Computed values

trigonal AsCuS (P-3m1) by PET-OMat-S (machine-learned potential) => V/N 19.7 Å3/atom; vs experiment: AsCuS (Pnma): volume = 19.35 Å³/atom (298 K, diffraction)
rhombohedral Pb3Se4Sn2Te (R3m), +2.25% shear, axes [0001] and [1-100] by HSE06 => computed minimum direct band gap 0.467 eV
tetragonal Ti-Ta-W-Al compound Ti4TaW3Al2 (P4mm) by PBEsol => bulk elastic modulus 167 GPa
SrCaHf2N4 (P4mm) by r2SCAN (remark: doubtful) => m_e* 0.35 m₀
rhombohedral SrVF6 (strontium vanadium fluoride) (R-3m) by HSE06 => magnetization M 0.12 μB/atom
tetragonal Nb-Ni-Al compound NbNi4Al5 (P4/mmm) by MACE-MPA-0 (machine-learned potential) => formation energy per atom -0.60 eV/atom
MgCd2ZnSO3 (Pm), -0.8% uniaxial strain along [010] by HSE12s => V/N 15.6 Å3/atom
trigonal Ca2FeO3 (calcium iron oxide) (P-3m1) by r2SCAN (remark: without LO-TO splitting) => highest phonon wavenumber at q = 0 (without LO–TO splitting) 518 cm-1
trigonal CGe3Hf3Sn (P3m1) by MS-B86bl => density of states N(E) averaged over approximately E_F ± 0.2 eV 0.170 states/eV per atom
tetragonal CHf4O3 (P4/mmm) by mBEEF => formation energy per atom -1.93 eV/atom
tetragonal Ca2RhAgN (calcium rhodium silver nitride) (P4/mmm) by LDA => formation energy per atom -0.71 eV/atom
rhombohedral AcCsSeTe (R3m) by r2SCAN => formation energy per atom -1.94 eV/atom
monoclinic At3CsKRb (C2/m) by PBEsol => V/N 52.4 Å3/atom
BiGaTeO6 (P312) by r²SCAN+D3(BJ) (remark: without LO-TO splitting) => highest phonon wavenumber at q = 0 (without LO–TO splitting) 711 cm-1
Al3GaP2N2 (I4/mmm) by GAM => formation energy per atom 0.53 eV/atom
MgY2ScO (P4/mmm) by HISS (remark: doubtful: it relaxed to a cell whose proportions differ from the given one's by over 8%) => V/N 21.7 Å3/atom
tetragonal Ti-Pd-Rh-Ga compound TiPdRhGa (I-4m2) by PBEsol => V/N 14.1 Å3/atom
Hg2CdTe3 (Imm2), on the lattice of Hg2ZnTe3 by HSE06 => computed minimum direct band gap 0.629 eV
tetragonal Sc2TiAuC (scandium titanium gold carbide) (P4/mmm), at 4 GPa by PET-OMat-S (machine-learned potential) => lowest Γ-point phonon frequency excluding acoustic modes (imaginary reported as negative) 77.36 cm-1
tetragonal Al2AsInP2 (I-4m2), -3.6% uniaxial strain parallel to [110] by PET-OMAD-S (machine-learned potential) => V/N 22.6 Å3/atom
orthorhombic CoHO2 (Cmc2_1) by vdW-DF-cx => V/N 7.7 Å3/atom; vs experiment: CoHO2 (P63/mmc): volume = 7.77 Å³/atom (diffraction)
tetragonal Cr2GeSiY (I4mm) by rMS-RPBEl (remark: not the ground state) => density of states N(E) averaged over approximately E_F ± 0.2 eV 0.826 states/eV per atom, DOS spin polarization near E_F 11.91 %, highest spin magnetic moment among all atomic sites 1.405 Bohr magnetons
tetragonal Nb-Mo compound NbMo2 (P4/mmm) by MS2 => computed band gap E_g 0.00 eV
CdScS2 (R-3m), on the lattice of MgScS2 by HSE06 => lowest Γ-point phonon frequency excluding acoustic modes (imaginary reported as negative) 127.2 cm-1
trigonal Hf2NbC3 (hafnium niobium carbide) (P-3m1) by MACE-MPA-0 (machine-learned potential) => modulus of rigidity (Hill average) 195.4 GPa, VRH Young's modulus 480.3 GPa, elastic constant C11 543.6 GPa, elastic constant C12 157.7 GPa, elastic constant C13 176.0 GPa, elastic constant C33 551.6 GPa
tetradymite (Bi2Te2S) (R-3m), -3% uniaxial strain along [11-20] by HSE06 => computed minimum direct band gap 0.820 eV; vs experiment: unstrained Bi2Te2S (R-3m): band gap = 0.22 eV (polycrystal, from the Seebeck coefficient against temperature)
trigonal ordered NbS0.75Se1.25 (P3m1) by HSE06+D3(BJ) => density of states N(E) averaged over approximately E_F ± 0.4 eV 0.604 states/eV per atom
orthorhombic Cd2S2Se3Zn3 (Imm2), (001)-plane biaxial strain: +1.5% by PBEsol => strain energy 2.060 meV/atom, ⟨σ_∥⟩ (tension positive) 0.938 GPa
tetragonal Li2RaS4Si (I-42m) by PBEsol => bulk elastic modulus 44 GPa
hexagonal Al3CuNiPtZr3 (P-6) by SCAN+rVV10 => computed band gap E_g 0.00 eV
cubic Ca4LiN6P3 (Im-3m), with the lattice vectors of LiCa4B3N6 by HSE06 (remark: without LO-TO splitting) => highest phonon wavenumber at q = 0 (without LO–TO splitting) 1320 cm-1
hexagonal Ru-Zn-Ga compound RuZn2Ga (P6_3/mmc) by r2SCAN => mass per unit volume 8.258 g cm⁻³, mean nearest-neighbor separation 2.505 Å, length of lattice vector a 4.199 Å, unit-cell parameter c 7.941 Å, mean bond length between the Ru site and its 11 nearest neighbours 2.654 Å